Ga₄Al₄P₅As₃ [Pmm2, #25], at 2 GPa; PBE0; calculated direct gap Eg,dir 2.798 eV; median of the optical transition energies 5.980 eV
Sn₂SiSSe₅ [P3m1, #156]; CAM-B3LYP; calculated direct gap Eg,dir 3.973 eV
BaGe3Te4 [Pm], +1.5% biaxial strain in the (100) plane, other dimensions held; GLLB-SC; calculated direct gap Eg,dir 1.137 eV
Ba₂CdSeO₆ [Fm3̄m, #225]; HSE06; calculated direct gap Eg,dir 1.613 eV; median of the optical transition energies 10.15 eV
Cs4CdZnGe2 [C2/m], +3% biaxial strain in the (001) plane, other dimensions held; GLLB-SC; calculated direct gap Eg,dir 1.326 eV
NaCl [R3m, #160], +3% biaxial strain in the (11-20) plane, other dimensions held; HSE06; calculated direct gap Eg,dir 6.106 eV; vs observed: unstrained NaCl (cubic, Fm-3m): band gap 8.8 eV
SnHg₃S₄ [P4̄3m, #215], -1% biaxial strain in the (001) plane; HSE06; calculated direct gap Eg,dir 1.622 eV; strain-induced change in total energy 0.645 meV atom⁻¹; average of the two in-plane principal stresses (tension taken as positive) -0.372 GPa
CaPbTe₂ [P4/mmm, #123], on the lattice of CaSnTe2; HSE06 (remark: doubtful); calculated direct gap Eg,dir 1.325 eV
AgCd₂GaS₄ [Pmn2₁, #31]; HSE12s; calculated direct gap Eg,dir 2.364 eV; vs observed: band gap 2.28 eV (single crystal, 297 K, optical absorption edge)
In3Al2PSb4 [C2], +3% biaxial strain in the (001) plane; AM05 (remark: doubtful: the gap is so narrow that the bands may be crossed or inverted); calculated direct gap Eg,dir 0.067 eV
GaAl₂As₃ [P3m1, #156], +1.2% biaxial strain in the (0001) plane; r²SCAN; calculated direct gap Eg,dir 1.452 eV
C16H6N4O4 [P21], at 3 GPa; HSE06+D3(BJ) (remark: doubtful: the cell isn't fully relaxed); calculated direct gap Eg,dir 2.083 eV